Within DFT-PBEsol, IrPbRbH$_6$ (No. 156) is found to have a lowest Γ-point phonon frequency excluding acoustic modes (imaginary reported as negative) of 56.95 1/cm, an average high-frequency dielectric constant of 5.405, a directionally averaged long-wavelength refractive index of 2.325 and a n$_e$ − n$_o$ of -0.568.
Within DFT-HSE06, Sr2SnPbSi (Pm) (+1.2% biaxial strain in the (010) plane) is found to have a lowest Γ-point phonon frequency excluding acoustic modes (imaginary reported as negative) of 50.46 1/cm.
Within DFT-PBEsol, Sb$_4$GaNAs$_4$ (No. 82) (on the lattice of In4GaNAs4) (remark: without LO-TO splitting) is found to have a highest-frequency Γ mode without LO–TO splitting of 340 1/cm.
Within DFT-r2SCAN, Ta2VMnCo2 (C2/m) (remark: doubtful) is found to have a lowest Γ-point phonon frequency excluding acoustic modes (imaginary reported as negative) of 116.2 1/cm.
Ba$_4$Po$_3$Te (No. 221) was studied in DFT-r2SCAN, where its conduction-band effective mass equals 0.37 m_0.
Within DFT-r2SCAN, CuIrCa$_2$N$_2$ (No. 47) is found to have an average DOS within approximately ±0.2 eV of the Fermi level of 0.268 states/eV per atom, a free-carrier plasma energy averaged over all directions of 4.322 eV and an orientationally averaged ρλ figure of merit of 24.64 10⁻¹⁶ Ω m².
Within DFT-PBEsol, In2Sb (C2/m) is found to have an average DOS within approximately ±0.2 eV of the Fermi level of 0.496 states/eV per atom.
CsKPdGe2 (P-6m2) (+2% biaxial strain in the (10-10) plane) was studied in DFT-PBEsol, where its strain energy equals 8.072 meV/atom and its avg. in-plane stress (+ = tension) equals 1.508 GPa.
Within DFT-PBEsol, BaSr7Pb16 (Pm) (remark: doubtful: the cells may differ in a second way, such as a distortion that only some of them made, so their differences needn't come from the stated change) is found to have a calculated energy band gap of 0.00 eV.
Within DFT-r2SCAN, B1 titanium carbide (+1.5% uniaxial strain along [001]) is found to have a lowest Γ-point phonon frequency excluding acoustic modes (imaginary reported as negative) of 472.5 1/cm, a phonon-limited basal-plane resistivity at 300 K of 12.10 uOhm cm, a c-axis electron-phonon resistivity at 300 K of 13.21 uOhm cm, an electron-phonon coupling strength λ of 0.213 and a mean free path l$_e$ of conduction electrons at 300 K of 21.66 nm. Experiment gives unstrained TiC (Fm-3m) a resistivity of 51 μΩ cm (298 K). Experiment gives unstrained TiC (NaCl type, Fm-3m) a resistivity of 52 μΩ cm (298 K).
Within WC, In$_2$AuTi (No. 123) is found to have a calculated energy band gap of 0.00 eV.
Zn$_2$BeS$_2$Te (No. 44) was studied in DFT-r2SCAN, where its cell volume per atom equals 20.5 A^3/atom.
Within DFT-HSE06, Li2InAlSeS3 (P1) (+0.8% biaxial strain in the (001) plane) is found to have a lowest Γ-point phonon frequency excluding acoustic modes (imaginary reported as negative) of 91.62 1/cm.
Ti2W3CN4 (P3m1) was studied in DFT-r2SCAN, where its phonon-limited basal-plane resistivity at 300 K equals 31.31 uOhm cm, its c-axis electron-phonon resistivity at 300 K equals 155.5 uOhm cm, its electron-phonon coupling strength λ equals 0.397 and its mean free path l$_e$ of conduction electrons at 300 K equals 5.728 nm.
SnHgN$_2$ (No. 122) (on the lattice of CdSnN2) was studied in PBEsol+SOC, where its lowest Γ-point phonon frequency excluding acoustic modes (imaginary reported as negative) equals 53.21 1/cm.
MgSc3N (Pm-3m) was studied in SCAN, where its formation enthalpy equals -0.93 eV/atom.
ZnPtCoZr (No. 216) was studied in DFT-HSE06, where its cell volume per atom equals 15.7 A^3/atom.
Within DFT-r2SCAN, hexagonal FeGe (P6/mmm) (+3% biaxial strain in the (10-10) plane, other dimensions held) (remark: without LO-TO splitting) is found to have a highest-frequency Γ mode without LO–TO splitting of 283 1/cm. As measured, unstrained FeGe (cubic B20, P213) has a highest zone-centre phonon of 290 cm⁻¹ (single crystal, far-infrared reflectivity).
Within EAM (force field), Pt$_2$Ni$_2$Ti (No. 12) is found to have a G$_{VRH}$ of 49.48 GPa, a modulus of elasticity (Hill average) of 136.9 GPa, a frequency of the highest optical mode at Γ in the computed cell of 284.1 1/cm, a ΔH$_{mix}$ relative to TiNi$_4$ (I4/m) and TiPt$_4$ (I4/m) of -105.8 meV/atom, a polycrystalline Poisson's ratio ν (Hill average) of 0.383 and a polycrystalline longitudinal sound velocity of 4.378 km/s.
Pb$_2$Cu$_2$Zr (No. 139) (on the lattice of ZrCu2Ge2) was studied in DFT-PBEsol, where its average DOS within approximately ±0.2 eV of the Fermi level equals 0.349 states/eV per atom.
LiNaTe (No. 62) was studied in HISS, where its calculated energy band gap equals 3.60 eV.
Li5CuO4 (C2/m) (-1.5% biaxial strain in the (100) plane) was studied in DFT-PBEsol (remark: without LO-TO splitting), where its highest-frequency Γ mode without LO–TO splitting equals 650 1/cm.
Within PET-OMat-S (machine-learned potential), Pt$_2$Mg$_2$Ca (No. 139) is found to have a cell volume per atom of 21.0 A^3/atom.
Within DFT-PBEsol, Cu2CdGeSeTe3 (Cm) (-0.75% biaxial strain in the (001) plane) is found to have a cell volume per atom of 26.4 A^3/atom.